Calculated properties

Compound  Space group  Case  Method  Remark  Result  measured
FePdMn2N  P4/mmm  -  MACE-MPA-0 (machine-learned potential)  -  min. optical phonon freq. at Γ (imag. as negative) 135.4 cm⁻¹  -
cubic antiperovskite Ca3GeO  Pm-3m  at 2 GPa  PBEsol+D3(BJ)  -  computed electronic band gap 0.0 eV  Ca3GeO (Imma): optical gap = 0.8 eV (from a Tauc plot for a direct gap, at room temperature, by diffuse reflectance, on a pressed powder)
Mg2MnSe3  Imm2  -  GGA-PBEsol  -  formation energy -0.9 eV atom⁻¹  -
Co2PdGeSi2  P4/mmm  -  MS-PBEl  -  magnetic moment 0.3 μB per atom  -
CdSn4Se5  I4/m  (001)-plane biaxial strain: +1.5%  PET-OMAD-S (machine-learned potential)  -  mean atomic volume 26 Å^3/atom  -
Cd4HgTe2Se3  Cm  -  r²SCAN  -  computed minimum vertical band gap 0.164 eV  -
Fe3Co2Al3  R3m  -  BEEF-vdW  doubtful: it includes the strain energy of another functional's geometry  formation energy -0.3 eV atom⁻¹  -
ZnCd3SeTe3  R3m  -  HSE  doubtful: it includes the strain energy of another functional's geometry  formation energy -0.6 eV atom⁻¹  -